First-principles data

According to PBEsol+DMFT, tetragonal Pb2MnO2Cl2 (I4/mmm) has a largest lasting moment of a d shell in the paramagnet of 4.776 μB and a largest instantaneous moment of a d shell of 4.799 μB.

At the r2SCAN+rVV10 level, GeSb2Te4 (R3m) (-2% biaxial strain in the (0001) plane) shows an energy relative to the unstrained cell of 6.843 meV/atom and a mean in-plane stress, positive in tension of -1.786 GPa.

According to r2SCAN, cubic MnFePtAl (F-43m) (remark: doubtful: the run may have ended in a false, metastable or unconverged electronic or spin state) has a volume of 14 Å³ per atom.

At the optPBE-vdW level, 3R beta-CuCNS (R3m) (+2% uniaxial strain along [11-20]) shows a volume of 18 Å³ per atom. In experiments on unstrained CuCNS (Pbca), the volume is 16.53 Å³/atom (diffraction).

According to PBEsol, triclinic Be2Zn3CdSe4Te2 (P1) has a shear modulus (Hill average) of 28.86 GPa, a Young's modulus (Hill average) of 74.64 GPa, a Poisson's ratio (Hill average) of 0.293, a longitudinal speed of sound in a polycrystal of 4.269 km/s and a transverse speed of sound in a polycrystal of 2.309 km/s.

At the PBEsol level, rhombohedral SrClBr (R-3m) (+1% biaxial strain parallel to (11-20)) shows a lowest optical phonon at the zone centre (negative if imaginary) of 58.64 cm⁻¹, a mean electronic relative permittivity of 3.206 and a long-wavelength refractive index (mean over directions) of 1.790.

According to SevenNet-0 (machine-learned potential), tetragonal PdAuAgIn (I-4m2) (-3.6% biaxial strain parallel to (100)) has an energy relative to the unstrained cell of 13.14 meV/atom and a mean in-plane stress, positive in tension of -3.549 GPa.

According to HSE06+BSE, orthorhombic CaPbHf2O6 (Imm2) has a refractive index at 589 nm with excitons of 2.406.

At the PET-OMat-S+D3(BJ) (machine-learned potential) level, 1T-HfS2 (P-3m1) (+0.5% biaxial strain in the (0001) plane) shows an energy relative to the unstrained cell of 0.546 meV/atom and a mean in-plane stress, positive in tension of 0.804 GPa.

At the r2SCAN level, trigonal CdGeTeO6 (P312) shows a hole mass (harmonic mean over directions) of 1.188 m_e.

At the MACE-MPA-0 (machine-learned potential) level, monoclinic Ti2Ge2O7 (C2/m) (remark: doubtful: it relaxed to a cell whose proportions differ from the given one's by over 8%; without LO-TO splitting) shows a highest zone-center phonon of 880 cm⁻¹.

According to HSE06, cubic MgNbCuNi (F-43m) has a density of states within about 0.2 eV of the Fermi level of 0.288 states/eV per atom and a mean Fermi velocity of 3.751 10⁵ m/s.

At the MACE-MPA-0 (machine-learned potential) level, tetragonal LuScV2O8 (I-4m2) (remark: without LO-TO splitting) shows a highest zone-center phonon of 896 cm⁻¹.

At the r2SCAN level, AuInSe2 (R3m) (on the lattice of TlInSe2) shows a density of states within about 0.2 eV of the Fermi level of 0.313 states/eV per atom.

According to HSE06, CuPt-ordered GaAlAs2 (R3m) (at 1.5 GPa) has a calculated band gap of 1.9 eV.

At the PBEsol level, CaHfGeO5 (C2/c) (+2% biaxial strain in the (001) plane) shows a calculated smallest direct gap of 3.554 eV.